Calculated properties

| Formula | Space group | Case | experimental value | Theory | Remark | Result |
|---|---|---|---|---|---|---|
| Li2ZrWO6 | R3 | - | - | GLLB-SC | - | calculated largest spacing between adjacent energy levels near the Fermi level 5.549 eV; calculated electronic gap between occupied and empty levels 5.549 eV |
| ordered InSe0.5S0.5 | - | Sb_Se center in a sheet, -1.2% in-plane biaxial strain, 11.1% Sb doping | - | DFT (PBEsol) | doubtful | work function Φ 5.7 eV |
| ScCl3 | R-3 | sheet, 1L nanosheet | - | PET-MAD-S 1.6+D3(BJ) (machine-learned potential) | - | energy of cleavage 0.2 J/m^2 |
| (11-20)-oriented ordered In0.6Ga0.2Al0.2P surface | R3m | d_slab = 4.0 Å | - | r2SCAN meta-GGA | - | conduction band minimum below the vacuum level 3.6 eV |
| (111)-oriented Cu3Au-type PtCu3 surface | - | d_slab = 8.6 Å | - | DFT (PBE) | - | work function Φ 5.0 eV |
| Ge2SbGaTe5 | P3m1 | Cd substituting for Ga, 1 in 4 | - | rev-vdW-DF2 | - | cell parameter a 4.209 Å; unit-cell parameter c 16.72 Å; ⟨d_NN⟩ (dopant site, 6-fold coordination) 3.004 Å; per-atom volume change ΔV/V_0 0.756 % |
| WSSe | P-3m1 | sheet, number of layers: 4 | WSSe (P3m1): optical gap 1.9 eV (film, 1 layer, 0 K, photoluminescence) | HSE06@PBE | - | calculated band gap 1.3 eV |
| (010)-oriented TiMo surface | Cmmm | d_slab = 14.0 Å | - | DFT (PBEsol) | - | work function Φ 4.2 eV |
| Ba3B6SnGeO16 | P1 | - | - | DFT (PBEsol) | - | mean separation ⟨d⟩ between tin and its 4 closest neighbors 1.958 Å |
| PtPd5Si3 | Amm2 | - | - | DFT (PBEsol) | - | θ_D^el 332.9 K |
| YAl3N4 | C2/m | (100) surface, 9.9 Å film | - | DFT (PBE) | - | calculated band gap 1.2 eV |
| (11-20)-oriented ordered In0.4Ga0.4Al0.2P surface | R3m | d_slab = 8.0 Å | - | r2SCAN meta-GGA | - | conduction band minimum below the vacuum level 4.0 eV |
| (001)-oriented ordered Sc0.6Ga0.4N surface | C2/m | d_slab = 19.7 Å | - | DFT (PBEsol) | - | VBM depth below vacuum 5.3 eV |
| ordered Mg0.75Zn0.25Se | R-3m | neutral V_Mg center (site 1 of 2), 32 atoms per supercell, pure elements as reference | - | DFT (PBEsol) | - | energy of formation 3.9 eV |
| (010)-oriented BiSbSTe2 surface | Pm | d_slab = 6.3 Å | - | DFT-LDA | - | conduction band minimum below the vacuum level 4.9 eV |
| Mg4MnO5 | R-3m | - | - | DFT-LDA | - | maximum atom-resolved spin moment 4.451 μB |
| (110)-oriented InBi surface | F-43m | d_slab = 4.8 Å | - | PET-OMat-S (machine-learned potential) | - | surface energy per unit area 0.2 J/m^2 |
| RuRhAgAl | F-43m | - | - | PET-OMat-S (machine-learned potential) | - | average volume per atom 15 Å^3/atom |
| (11-20)-oriented rhombohedral perovskite LaGaO3 surface | - | d_slab = 5.5 Å | - | DFT (PBEsol) | - | VBM depth below vacuum 6.0 eV |
| white tin (Sn) | - | (100)-oriented surface, d_slab = 11.7 Å | Sn (I41/amd): mean surface energy 0.685 J/m² (in Sn vapour, wire stretching) | DFT-LDA | doubtful: it includes the strain energy of another functional's geometry | surface energy per unit area 0.6 J/m^2 |
| Ga2BP3 | Cc | neutral B_Ga center (site 1 of 2), 36 atoms per supercell, pure elements as reference | - | r2SCAN meta-GGA | - | energy of formation 1.1 eV |
| HfTa2C3 | Immm | - | - | AM05 | - | electronic density of states near the Fermi level (within about 0.4 eV) 0.264 states/eV per atom |
| (10-10)-oriented FePd surface | P6_3/mmc | d_slab = 6.9 Å | - | DFT (PBEsol) | - | surface energy per unit area 1.8 J/m^2 |
| (010)-oriented ordered AlP0.5As0.25Sb0.25 surface | Cm | d_slab = 8.1 Å | - | DFT (PBE) | - | VBM depth below vacuum 5.3 eV |
| PtTe2 | P-3m1 | (11-20) surface, 10.1 Å film | - | DFT (PBEsol) | doubtful | electronic density of states near the Fermi level (within about 0.2 eV) 0.414 states/eV per atom |
| ordered MoSSe0.75Te0.25 | P3m1 | neutral V_Mo center (site 3 of 4), supercell of 36 atoms | - | DFT-LDA | - | maximum atom-resolved spin moment 0.000 μB |
| Ir3Te4Se4 | P-1 | neutral Te-on-Ir antisite (site 1 of 3), 33-atom cell | - | DFT (PBEsol) | - | average outward relaxation of the first-neighbor shell around the defect 0.315 Å; maximum change in position of a host atom 0.481 Å |
| Sr3ZrHf2O9 | Cmmm | - | - | DFT-LDA | doubtful | hole conductivity effective mass (directional harmonic mean) 1.194 m_0 |
| KHgSb | P6_3/mmc | neutral V_Hg center, 24 atoms per supercell, pure elements as reference | - | PW91 | doubtful: it includes the strain energy of another functional's geometry | energy of formation 1.0 eV |
| WSiC2 | P63mc | (11-20) surface, 7.7 Å film | - | PW91 | - | electronic density of states near the Fermi level (within about 0.2 eV) 0.297 states/eV per atom |
| In4Ga2SeS5 | - | sheet | - | DFT (PBE) | doubtful | conduction band minimum below the vacuum level 4.4 eV |
| Cd3Zn3Se3TeS2 | Cm | - | - | Stillinger-Weber (force field) | - | isotropic shear modulus μ (Hill approximation) 33.14 GPa; modulus of elasticity (Hill average) 85.12 GPa; highest phonon frequency at q = 0 for the cell used in the calculation 418.6 1/cm; enthalpy of mixing ΔH_mix from the R3m end members CdZnSeTe and CdZnSeS -1.441 meV/atom |